formula & symmetry & system & observed & functional & remark & volume per atom [Å^3/atom] \\
\hline
Ca8BiPTe4Br2 & C222 & - & - & PET-OMat-S (machine-learned potential) & - & 31.2 \\
orthorhombic ordered Hf0.5Ti0.5Pd2 & Cmmm & - & - & DFT (PBEsol) & - & 15.7 \\
cubic Ti2CoMg & F-43m & - & - & BEEF-vdW & doubtful & 15.6 \\
CsCl-type strontium oxide & - & - & SrO (Fm-3m): volume 14.99 Å³/atom (diffraction) & DFT (PBEsol) & - & 14.6 \\
hexagonal ScSF & P6_3/mmc & - & - & r2SCAN meta-GGA & - & 14.6 \\
trigonal SnPt2S3Se3 & P3m1 & ε_biax = -0.8% in the (0001) plane & - & r2SCAN+D3(BJ) & - & 21.2 \\
TaNb2Mo3 & P2/m & -0.5% biaxial strain in the (001) plane & - & r2SCAN meta-GGA & - & 16.6 \\
orthorhombic ordered GaP0.25As0.25Sb0.5 & Amm2 & under 1 GPa pressure & - & DFT (PBEsol) & - & 24.4 \\
monoclinic ordered GaAsSe1.5Te1.5 & P2/m & under uniaxial strain of -0.5% in the [010] direction & - & HSE06 hybrid DFT & - & 26.0 \\
orthorhombic TiTaIrNi5 & Pmm2 & ε_biax = -0.5% in the (010) plane & - & PET-OMat-S (machine-learned potential) & - & 12.5 \\
AlMo5 & Cmmm & -1.5% biaxial strain in the (010) plane & - & EAM (force field) & - & 15.7 \\
orthorhombic RuF2Br2 & Cmmm & - & - & optB88-vdW & not the ground state & 18.9 \\
monoclinic BClBrI & P2_1/m & - & - & PET-MAD-S 1.6+D3(BJ) (machine-learned potential) & - & 31.8 \\
trigonal Hf3TaBi2As2 & P3m1 & - & - & MS0 & - & 21.4 \\
Ga2Al2NAs3 & P-4m2 & +0.75% biaxial strain in the (001) plane & - & GFN1-xTB (tight binding) & - & 19.9 \\
monoclinic ordered Ta0.5Nb0.5As0.5Sb0.5 & Cm & - & - & DFT (PBEsol) & - & 18.9 \\